Simulation summary

NaYO2 (space group C2/c), (001) surface by DFT (r2SCAN) → surface formation energy 0.83 J/m²
stannite Cu$_{2}$CdSiTe$_{4}$ by HSE06+D3 → magnetization M 0.00 μ_B/atom
Cd$_{4}$ZnO$_{5}$ (space group Cmc2$_{1}$, orthorhombic) by hybrid DFT (HSE06) → calculated minimum direct energy gap 1.29 eV, ρ$_{calc}$ 6.47 g/cc, E$_{hull}$ (compound itself excluded from the hull) 18 meV atom⁻¹; vs experimental value: Cd0.8Zn0.2O (alloy, Fm-3m): optical gap = 2.52 eV (film, Optical gap)
BaBi$_{2}$O$_{4}$ (space group C2/m, monoclinic) by hybrid DFT (HSE06) → calculated E$_{g}$ 3.78 eV
Sr$_{2}$IrN$_{2}$ (0 0 1) surface (space group I4/mmm, tetragonal) by DFT (r2SCAN) → WF 1.57 eV
In$_{3}$CrF$_{6}$ (space group R$\bar{3}$, rhombohedral) by r2SCAN+U → ΔE$_{f}$ -2.33 eV per atom
SrInAl (space group C2/m, monoclinic) by DFT (r2SCAN) → mean atomic volume 27.4 Å³/atom
Si2BP (space group I212121), light: 520, lifetime: 1, gap: HSE06, bands: semilocal by a photovoltaic cell's simulation (drift-diffusion, with HSE06's gap and AMSET on r2SCAN's bands) → η$_{PV}$ (520 nm laser illumination) 4.68 %, open-circuit voltage under 520 nm laser illumination 0.23 V, I$_{sc}$ per watt of incident laser power at 520 nm 365 mA/W, fill factor (FF) under a 520 nm laser 57 %
filled skutterudite SrFe$_{4}$Sb$_{12}$ by DFT (r2SCAN) → magnetization M 0.00 μ_B/atom
Sr$_{2}$BN$_{2}$Br (space group R$\bar{3}$m, rhombohedral) by DFT (r2SCAN) → ρ$_{calc}$ 3.75 g/cc, E$_{hull}$ (compound itself excluded from the hull) -43 meV atom⁻¹, cohesive energy 5.06 eV per atom; vs experimental value: Sr2BN2Br (trigonal): density = 3.77 g/cm³ (X-ray density)
MgSiAsP (space group I2$_{1}$2$_{1}$2$_{1}$, orthorhombic) by DFT (r2SCAN) → G 35 GPa, Young's modulus of elasticity 90 GPa
BaZnOSe (space group P6$_{3}$mc, hexagonal) by r2SCAN+rVV10 → G 26 GPa, Young's modulus of elasticity 69 GPa
TiNb$_{3}$N$_{4}$ (1 0 0) surface (space group Pm$\bar{3}$m, cubic) by DFT (r2SCAN) → surface formation energy 1.24 J/m²
delta′-dititanium nitride by r2SCAN+DMFT at 600 K with a fixed double counting, paramagnetic → DMFT gap in the paramagnetic phase 0.0 eV, DMFT mass renormalization 1.16, coefficient of the T-linear electronic heat capacity per formula unit in DMFT 3.4 mJ/(mol K²), largest DMFT instantaneous on-site magnetic moment (z component) 1.54 Bohr magnetons, max. long-lived local moment m$_{z}$ (DMFT, PM phase) 0.06 Bohr magnetons
K$_{3}$NaFe$_{2}$O$_{8}$ (01$\bar{1}$1) surface (space group P$\bar{3}$m1, trigonal) by DFT (r2SCAN) → surface formation energy 0.37 J/m²
ErPdSb (space group F$\bar{4}$3m, cubic) by r2SCAN+rVV10 → G 52 GPa, Young's modulus of elasticity 133 GPa; vs experimental value: Young's modulus = 123 GPa (half-Heusler, polycrystal, spark plasma sintered, PEM)
PbMgO$_{3}$ (space group R3c, rhombohedral) by hybrid DFT (HSE06) → calculated E$_{g}$ 2.07 eV
Hg$_{2}$Mo$_{2}$O$_{7}$ (space group P$\bar{1}$, triclinic) by derived from DFT (r2SCAN) → band gap of the r2SCAN starting point for G0W0 2.42 eV
wurtzite HgSe (space group P63mc) by DFT (PBEsol) → ΔE$_{f}$ -0.20 eV per atom; vs experimental value: HgSe (F-43m): formation enthalpy = -10.4 kcal/mol, or -0.225 eV/atom (298 K)
FeCo$_{5}$Ga$_{2}$ (space group P4/mmm, tetragonal) by r2SCAN with spin-orbit coupling, self-consistent → magnetic anisotropy constant K (r²SCAN, self-consistent) -0.51 MJ/m³, magnetocrystalline anisotropy energy per magnetic site in r2SCAN with self-consistent spin-orbit coupling -0.0485 meV
La$_{4}$MgMo$_{2}$O$_{12}$ (space group P$\bar{1}$, triclinic) by r2SCAN+U → G 73 GPa, Young's modulus of elasticity 186 GPa
trinickel boride (space group Pnma, orthorhombic) by DFT (r2SCAN) → mean atomic volume 9.2 Å³/atom; vs experimental value: volume = 9.48 Å³/atom (293 K, diffraction)
BaMn$_{2}$Fe$_{4}$O$_{11}$ (0 1 0) surface (space group Cc, monoclinic) by r2SCAN+U → ionization energy 5.62 eV
Sr$_{2}$Fe(CN)$_{2}$ (0 1 0) surface (space group Ibam, orthorhombic), without spin polarization by DFT (r2SCAN) → ionization energy 1.17 eV